SevenNet-0 (machine-learned potential) gives Mn₃Ir (P6₃/mmc) (uniaxial strain ∥ [1-100]: +1.5%) an energy difference ΔE with respect to the unstrained lattice of -0.113 meV per atom and a longitudinal stress in uniaxial tension (+) or compression (−) of 0.143 GPa.

DFT-PBEsol gives a 2D sheet of ordered SnS₁.₈Se₀.₂ a calculated lowest direct band-gap energy E_dir of 1.122 eV.

PET-OMat-S (machine-learned potential) gives hcp silver ((10-10) in-plane biaxial strain of -1.2%) a volume of 17.7 Å3/atom. As measured, unstrained Ag (P63/mmc) has a volume of 17.81 Å³/atom (diffraction).

GFN1-xTB (tight binding) predicts that ordered In₀.₅Ga₀.₅P₀.₅As₀.₅ (P-4m2) ((001) in-plane biaxial strain of +0.75%) has a volume of 24.7 Å3/atom.

DFT-PBE predicts that ordered K₀.₅Li₀.₅NbO₃ (R3) ((0001) in-plane biaxial strain of -1%) (remark: doubtful) has a CBM effective mass of 2.25 m₀.

DFT-r2SCAN gives double perovskite strontium nickel molybdate (I4/m) (uniaxial strain ∥ [100]: +1%) a volume of 12.2 Å3/atom. Experimentally, unstrained Sr2NiMoO6 (I4/m) has a volume of 12.16 Å³/atom (diffraction).

DFT-PBE predicts that a sheet of MoWS4 (+4.5% uniaxial strain in its plane, at right angles to a shortest lattice vector) has a calculated energy gap of 1.33 eV.

PET-OMat-S (machine-learned potential) gives W₂MoO₉ (Cmmm) a volume of 15.5 Å3/atom.

DFT-PBE gives La₂ScNbO₇ (Ama2) (remark: doubtful) a CBM effective mass of 1.59 m₀.

DFT-PBE gives TmErCo₁₂P₇ (P-6) (remark: 4f levels left out) a calculated lowest unoccupied minus highest occupied band energy on the Brillouin-zone sampling grid (can exceed the band gap, 0 if smaller than 0.1 eV) of 0.00 eV.

PET-MAD-S 1.6 (machine-learned potential) predicts that boron arsenide (P6₃/mmc) has a volume of 12.1 Å3/atom. In experiments on BAs (F-43m), the volume is 13.63 Å³/atom (diffraction).

DFT-PBEsol gives VTaO4 (P-4m2) a volume of 9.8 Å3/atom.

PBEsol+SOC predicts that CaZn5 (P6/mmm) has a calculated energy gap of 0.00 eV.

SevenNet-0+D3(BJ) (machine-learned potential) gives ordered PbHf₀.₅Ti₀.₅O₃ (P4/mmm) (remark: without LO-TO splitting) an ω_max(Γ) of 738 cm^-1.

DFT-PBE gives a 2D sheet of VMoSe₂Te₂ (using the WMoSe₂Te₂ cell parameters) a DOS within ~0.2 eV of EF of 0.553 states/eV per atom, a spin polarization ratio near the Fermi energy of -36.06 % and a maximum spin magnetic moment on a single atom of 0.725 μB.

DFT-r2SCAN gives Zr3CN (R-3) (+0.8% uniaxial strain along [0001]) an a of 5.686 angstrom, a c-axis length of 16.10 angstrom, a theoretical density of 6.623 g/cm³, an average nearest-neighbor distance ⟨dNN⟩ of 2.294 angstrom, a shortest N nearest-neighbour distance of 2.293 angstrom and a distance from N to its farthest first-shell neighbor of 2.328 angstrom.